DD-r2SCANH+SOC gives Rb3TeF [Pm-3m] (+3% biaxial strain in the (001) plane) a computed E_gap of 3.7 eV.
HISS gives AlAgTe2 [R-3m] a computed E_gap of 1.1 eV. In experiments on AlAgTe2 (I-42d), the band gap is 2.3 eV.
revM06 gives Sn2SiGe5 [Cm] (+3% biaxial strain in the (001) plane, other dimensions held) a computed E_gap of 1.0 eV.
HSE06+D3 predicts that AlRhCl6 [C2] has a computed E_gap of 3.6 eV.
HSE06 hybrid DFT predicts that CuAl2-type Zr2Rh has a computed E_gap of 0.0 eV. Experiment gives it a band gap of 0 eV (a metal, no gap).
HSE06 hybrid DFT predicts that Ba2Cd2In [Immm] has a computed E_gap of 0.0 eV.
r2SCAN meta-GGA predicts that Cd2Sn2AsP3 [C2] has a computed E_gap of 0.6 eV.
DFT (PBEsol) gives InScSe3 [P21/m] a computed E_gap of 1.0 eV.
HISS+SOC predicts that HgMgS2 [I-42d] has a computed E_gap of 2.7 eV.
HSE06 hybrid DFT predicts that Ti2HfGeO8 [Imm2] has a computed E_gap of 3.3 eV.
r2SCAN meta-GGA gives PdNiCa2 [Immm] a computed E_gap of 0.0 eV.
HISS+SOC predicts that GaAlCa2Sb2O10 [C2] has a computed E_gap of 5.7 eV.
HSE06 hybrid DFT predicts that Cu2Pt5Pd [I4/mmm] has a computed E_gap of 0.0 eV.
DFT (PBEsol) gives InAgAu2Sb [P3m1] a computed E_gap of 0.0 eV.
HSE06 hybrid DFT predicts that AgCu2PS4 [Pmn21] has a computed E_gap of 2.5 eV.
DFT (PBEsol) gives Ga2Al2PSb2As [C2] a computed E_gap of 0.8 eV.
DD-r2SCANH gives Ga2O3 [Pbcn] (-1% uniaxial strain along [001]) a computed E_gap of 5.5 eV. Experiment gives unstrained Ga2O3 (C2/m) a band gap of 4.8 eV (approximate).
DD-RSH-CAM predicts that BaPbTi2O6 [Pmm2] has a computed E_gap of 4.2 eV.
HSE06 hybrid DFT predicts that Ga2SbN2As [P3m1] (on the lattice of Ga2AlN2As) has a computed E_gap of 0.0 eV.
HSE06 hybrid DFT gives Ti2CuCo [Imm2] a computed E_gap of 0.0 eV.
optB86b-vdW predicts that Ag (+1.5% biaxial strain in the (111) plane) has a computed E_gap of 0.0 eV. As measured, unstrained Ag (Fm-3m) has a band gap of 0 eV (a metal, no gap).
HSE06 hybrid DFT predicts that AgH3NBr [P21/m] has a computed E_gap of 3.6 eV.
HSE06 hybrid DFT gives AlP [I4mm] a computed E_gap of 0.0 eV. In experiments on AlP (phase not stated), the band gap is 2.45 eV (approximate).
vdW-DF-C09 predicts that MoGeSi [Fdd2] has a computed E_gap of 0.0 eV.